Calculated properties

ordered AlTeBr0.5I0.5 (Cm)
functional: PET-OMat-S+D3(BJ) (machine-learned potential)
G_VRH: 8.40 GPa
Hill-averaged Young's modulus: 20.90 GPa
Poisson's ratio (Hill): 0.245

ordered ScP0.25As0.25Sb0.5 (P2/m)
functional: DFT (PBEsol)
Debye temperature from elastic constants: 354.3 K

ScRhZn4 (F-43m), [001] axis strained uniaxially by +1.2%
functional: BLYP
energy relative to the unstrained structure: 1.426 meV per atom
axial stress under uniaxial loading (tensile positive): 2.448 GPa

LaPdMnGe2 (I-4m2), under an applied pressure of 20 GPa
functional: BEEF-vdW
V/N: 17.0 Å^3/atom

Mo2RuNi (P4/mmm)
functional: DFT (r2SCAN)
density of electronic states g(E) within roughly 0.2 eV on either side of the Fermi level: 0.597 states/eV per atom
mean Fermi speed: 5.355 10⁵ m/s

Al2ZnGeO6 (R3), lattice fixed to that of Sc2ZnGeO6
functional: HISS+SOC
calculated Eg: 5.58 eV

K2Li2PtO4 (C2/m)
functional: SevenNet-0 (machine-learned potential)
V/N: 12.7 Å^3/atom

Ga2Al2N3P (Cmm2), (001) biaxial strain, ε∥ = +1.5%, ε⊥ = 0
functional: MS0
calculated direct band gap: 0.414 eV

MgSc2Se2Te2 (P1)
functional: DFT (r2SCAN)
remark: without LO-TO splitting
highest-frequency Γ mode without LO–TO splitting: 292 cm^-1

AuNi2In (I-4m2)
functional: hybrid DFT (HSE06)
density of electronic states g(E) within roughly 0.2 eV on either side of the Fermi level: 0.344 states/eV per atom
mean Fermi speed: 8.194 10⁵ m/s

SrLa2O4 (Fd-3m)
functional: BLYP
remark: doubtful: it includes the strain energy of another functional's geometry
heat of formation: -3.44 eV/atom

Bi2S2Te (C2/m)
functional: HSE06+D3(BJ)
heat of formation: -0.35 eV/atom

BaPtH2 (R-3m)
functional: DFT (r2SCAN)
heat of formation: -0.70 eV/atom

YDS (Fd-3m)
functional: hybrid DFT (HSE06)
V/N: 10.0 Å^3/atom
lab value: Y2Si2O7 (C2/m): volume = 12.91 Å³/atom (100 K, diffraction)

NaSrCaInBr6 (R3), lattice fixed to that of NaCaCdInBr6
functional: DFT (r2SCAN)
static εr: 7.9

CdZn3S3Se (R3m)
functional: AM05
heat of formation: -0.67 eV/atom

ordered Na0.5Li1.5Se (P-4m2)
functional: PBEsol+D3
lowest zone-centre optic mode frequency (negative when imaginary): 100.8 cm^-1

TiPtS2Se2 (P3m1), [1-100] axis strained uniaxially by -2%
functional: HSE06+D3(BJ)
calculated direct band gap: 0.498 eV
energy relative to the unstrained structure: 3.376 meV per atom
axial stress under uniaxial loading (tensile positive): -2.797 GPa

NbRhCo2Ni2 (Imm2)
functional: DFT (r2SCAN)
density of electronic states g(E) within roughly 0.4 eV on either side of the Fermi level: 0.940 states/eV per atom
near-EF spin polarization: -50.51 %
highest zone-center phonon frequency of the computed cell: 401.8 cm^-1
highest spin magnetic moment among all atomic sites: 1.769 Bohr magnetons
alloy formation enthalpy from the F-43m parent compounds NbRhNi4 and NbRhCo4: 24.26 meV per atom

Ag3AlGa2O6 (C2/m)
functional: vdW-DF2
V/N: 13.1 Å^3/atom

ordered Mg0.2Zn0.8Se0.2Te0.8 (R3m)
functional: r2SCANh
calculated Eg: 1.83 eV

RuRhPtAl3 (Amm2), under biaxial strain of +1.5% in the (001) plane
functional: AM05
density of electronic states g(E) within roughly 0.2 eV on either side of the Fermi level: 0.234 states/eV per atom

Sr2ZnPAs (P21/m)
functional: DFT-LDA
calculated Eg: 0.34 eV

NaInHfF6 (P312)
functional: DFT-LDA
remark: doubtful: it relaxed to a cell whose proportions differ from the given one's by over 8%
hole effective mass (harmonic mean over directions): 1.732 mₑ